DFT results

In1 K1 Sc2 Se4 (space group P$\bar{6}$m2, hexagonal) was studied in r2SCAN+rVV10, where its E$_f$ equals -1.62 eV/atom.

Within HSE06, La1 Lu1 O3 (space group R3c, rhombohedral) is found to have a theoretical lowest direct bandgap of 5.90 eV, a theoretical density of 7.96 g/cc and an energy relative to competing phases of 17 meV per atom. Experiment gives La1 Lu1 O3 (perovskite, Pnma) an optical gap of 5.6 eV.

As2 Gd3 Na1 S2 (space group R$\bar{3}$m, rhombohedral) was studied in r2SCAN+rVV10, where its theoretical lowest direct bandgap equals 1.05 eV.

Within r2SCAN+rVV10, KOH·4H$_2$O (space group Cm, monoclinic) is found to have a V/N of 7.8 Å³/atom. When KH9O5 (P21/c) is measured, the volume is 9.34 Å³/atom (diffraction).

Ca1 O13 Ti6 (space group P$\bar{1}$, triclinic) was studied in r2SCAN, where its V/N equals 11.4 Å³/atom.

B3 K1 O5 (space group C2/c, monoclinic) was studied in r2SCAN+rVV10, where its V/N equals 11.2 Å³/atom.

Ba1 O3 Po1 (space group R$\bar{3}$c, rhombohedral) was studied in r2SCAN, where its theoretical density equals 7.70 g/cc, its energy relative to competing phases equals -28 meV per atom and its cohesion energy equals 4.47 eV/atom.

Ga1 Li1 Se2 (space group P3$_1$21, trigonal) was studied in rev-vdW-DF2, where its V/N equals 22.9 Å³/atom. In the lab, Ga1 Li1 Se2 (Pna21) shows a volume of 22.98 Å³/atom (diffraction).

FeBrCl (space group I-4) was studied in r2SCAN+U, where its V/N equals 24.6 Å³/atom.

Within r2SCAN, As1 O4 Tl3 (space group I$\bar{4}$3m, cubic) is found to have a theoretical bandgap of 2.46 eV.

ringwoodite (Mg$_2$SiO$_4$) was studied in DD-r2SCANH, where its theoretical bandgap equals 9.19 eV. Experiment gives Mg2SiO4 (forsterite, Pnma) a band gap of 7.8 eV.

TiRhZn2 (space group Fm-3m) was studied in r2SCAN, where its theoretical density equals 8.39 g/cc, its energy relative to competing phases equals 119 meV per atom, its cohesion energy equals 3.69 eV/atom and its density of states at the Fermi energy equals 0.42 per eV per atom.